formula, space group, system, measured, method, result
GaN₅Y₄, Imm2, -, -, PBEsol, hole eff. mass (directional harmonic avg.) 2.359 m0; G_VRH 27.01 GPa; polycrystalline Young's modulus (Hill) 75.29 GPa; Poisson's ratio (Voigt–Reuss–Hill average) 0.394; aggregate compressional wave velocity VP 5.549 km/s
CsRbV2P4, F-43m, -, -, HSE06, calculated energy band gap 0.00 eV
Ga₂IrSc, Cmcm, at 4.5 gigapascals, -, HISS, mean atomic volume 16.1 A^3/atom
Mg4CdZnO6, P-3m1, -, -, PBEsol, "lowest Γ-point phonon frequency excluding acoustic modes (imaginary reported as negative) 73.11 cm-1; direction-averaged optical dielectric constant 3.956; κL (⊥ c, 300 K) 10.24 W m⁻¹ K⁻¹; n∞ (orientational average) 1.989; optical birefringence (extraordinary minus ordinary) 0.002"
Pd2B, C2/m, -, -, HSEsol, electronic DOS in a window of about ±0.2 eV centered on the Fermi energy 0.284 states/eV per atom
CoNi5, P4/mmm, -0.8% uniaxial strain along [110], -, r²SCAN, total magnetic moment per atom 0.93 μ_B/atom
Ba4MgZn, P4/mmm, -, -, LAK, electronic DOS in a window of about ±0.2 eV centered on the Fermi energy 0.989 states/eV per atom
GaAl3N3P, Cm, -, -, r²SCAN, mean atomic volume 12.9 A^3/atom
HfNV₂, P4/nmm, -, -, OFR2, electronic DOS in a window of about ±0.2 eV centered on the Fermi energy 0.832 states/eV per atom
Ni3AuIn8, Pm-3m, -, -, r²SCAN, heat of formation -0.22 eV/atom
AgTaO3, C2/m, -, AgTaO3 (R3c): volume = 12.10 Å³/atom (diffraction), MACE-MPA-0 (machine-learned potential), mean atomic volume 15.1 A^3/atom
Rh3Al5, Cmm2, -, -, PBEsol, heat of formation -0.66 eV/atom